Simulation summary

In the lab, unstrained La2O3 (P-3m1) shows a band gap of 5.4 eV (single crystal, optical absorption edge). With DD-r2SCANH, we obtain for hexagonal La2O3 in P-3m1 (+3% shear strain between [1-100] and [0001]) a calculated VBM–CBM gap of 6.0 eV.
Calculations on HfZrMo4O16 in Pm (-0.8% biaxial strain in the (001) plane) with r2SCAN yield a calculated VBM–CBM gap of 3.6 eV.
Calculations on monoclinic Pb6SSeTe4 in Cm, monoclinic with PBE0 yield a calculated VBM–CBM gap of 1.6 eV.
Calculations on cubic Ba2SnTiO6 in Fm-3m, cubic with HSE06 yield a calculated VBM–CBM gap of 4.5 eV.
Calculations on GdAgSe2 in I41md with HSE06 yield a calculated VBM–CBM gap of 1.5 eV.
Calculations on LaAuAg in I4mm (on the lattice of HfAuAg) with HISS yield a calculated VBM–CBM gap of 0.0 eV.
With LDA, we obtain for Li2MgBr4 in Cmmm (-0.8% uniaxial strain along [010]) a calculated VBM–CBM gap of 4.5 eV.
With HSE06, we obtain for tetragonal CsBe4As3 in P4/mmm, tetragonal a calculated VBM–CBM gap of 1.1 eV.
Calculations on rhombohedral In6AlSb7 in R3m, rhombohedral with HSE06 yield a calculated VBM–CBM gap of 0.5 eV.
With HSE06+D3(BJ), we obtain for GeCl2F3I in Cmce (at 0.5 GPa) a calculated VBM–CBM gap of 3.2 eV.
Calculations on rhombohedral Na3Ag3Bi2 in R-3m, rhombohedral with Hartree-Fock yield a calculated VBM–CBM gap of 5.0 eV.
Calculations on triclinic C6H5FN2 in P-1, triclinic with rVV10 yield a calculated VBM–CBM gap of 3.4 eV.
With r2SCAN, we obtain for D019 WCo3 ((10-10) in-plane biaxial strain of -0.8%) a calculated VBM–CBM gap of 0.0 eV.
Calculations on monoclinic InGa5Te3Se3 in Cm, monoclinic with M06-SX yield a calculated VBM–CBM gap of 1.8 eV.
Calculations on rhombohedral HfMoCN in R3m, rhombohedral with PBEsol yield a calculated VBM–CBM gap of 0.0 eV.
Experiment gives Sb2SeTe2 (R-3m) a band gap of 0.34 eV (296 K, optical transmission). With M05, we obtain for tetradymite-type Sb2SeTe2 in R-3m a calculated VBM–CBM gap of 1.1 eV.
Calculations on rhombohedral Y3TiCo8 in R3m, rhombohedral with LDA yield a calculated VBM–CBM gap of 0.0 eV.
Calculations on tetragonal HfNi2Al5 in I4/mmm, tetragonal with PBEsol+DMFT yield a calculated VBM–CBM gap of 0.0 eV.
Experiment gives YScO3 (phase not stated) a band gap of 5.8 eV (film, co-sputtered on Ge). Calculations on YScO3 in Pnma (-2% uniaxial strain along [001]) with GW (G0W0@r2SCAN) yield a calculated VBM–CBM gap of 6.9 eV.
Calculations on cubic Ca2ScAsO6 in Fm-3m, cubic with QSGW yield a calculated VBM–CBM gap of 7.7 eV.
Calculations on α-perfluoromethane in C2/c, monoclinic (under 3 GPa) with DD-r2SCANH yield a calculated VBM–CBM gap of 17.4 eV.
Measurements on La4Ti3O12 (R-3) at ambient pressure find a band gap of 3.95 eV (powder, diffuse reflectance onset). With PBE0, we obtain for rhombohedral La4Ti3O12 in R-3, rhombohedral (under 12 GPa) a calculated VBM–CBM gap of 5.3 eV.
With mBJ, we obtain for triclinic PdO2F2 in P-1, triclinic (under 2 GPa) a calculated VBM–CBM gap of 2.0 eV.
With mBEEF, we obtain for monoclinic GaBiS in C2/m, monoclinic a calculated VBM–CBM gap of 0.4 eV.